DFT results

PET-OMAD-S (machine-learned potential) gives VZrC (C2/m) a cell volume per atom of 14 Å³ per atom.

DFT (PBEsol) predicts that GaAlY₄Si₄ (C2/m) has a cell volume per atom of 20 Å³ per atom.

DFT (r2SCAN) gives AgCd₃ (Cmmm) a cell volume per atom of 20 Å³ per atom.

mBEEF gives Pb₃GeS₃Se (Pmmm) a cell volume per atom of 26 Å³ per atom.

DFT (PBEsol) predicts that GaK₄B₃C₄ (Imm2) has a cell volume per atom of 13 Å³ per atom.

DFT (r2SCAN) gives ordered Ga₀.₆In₀.₄Bi (I-4m2) (+1.6% biaxial strain in the (100) plane) a cell volume per atom of 35 Å³ per atom.

HSE06+D3 gives sulfur dioxide (SO₂) (P2₁) (at 6 GPa) a cell volume per atom of 14 Å³ per atom. In the lab, SO2 (Aea2) at ambient pressure shows a volume of 18.45 Å³/atom (143 K, diffraction).

PET-OMat-S (machine-learned potential) predicts that Sn₃InMo₂ (Fmm2) has a cell volume per atom of 21 Å³ per atom.

DFT-LDA gives ordered LiCl₀.₅I₀.₅ (I-42d) (-3% biaxial strain in the (001) plane) a cell volume per atom of 24 Å³ per atom.

r2SCAN+D4 gives Ga₂SiS (I-42d) (-1% uniaxial strain along [100]) a cell volume per atom of 21 Å³ per atom.

SCAN+rVV10 predicts that germanium dioxide (GeO₂) (I-42d) has a cell volume per atom of 15 Å³ per atom. In the lab, GeO2 (P42/mnm) shows a volume of 9.20 Å³/atom (diffraction).

hybrid DFT (HSE06) predicts that ZnTeO4 (P2/c) has a cell volume per atom of 11 Å³ per atom.

r2SCAN+D3(BJ)-ATM predicts that CdCuAgSiSe₄ (I-4) has a cell volume per atom of 24 Å³ per atom.

PET-OMAD-S (machine-learned potential) gives chalcopyrite silver gallium telluride a cell volume per atom of 30 Å³ per atom. In the lab, AgGaTe2 (I-42d) shows a volume of 29.51 Å³/atom (diffraction).

MACE-MPA-0 (machine-learned potential) predicts that NiAs-type titanium monosulfide (-1.6% biaxial strain in the (10-10) plane) has a cell volume per atom of 15 Å³ per atom. Measurements on unstrained TiS (P63/mmc) find a volume of 15.18 Å³/atom (diffraction).

DFT (PBEsol) gives Rb2NaIrCl6 (I4/m) a cell volume per atom of 26 Å³ per atom.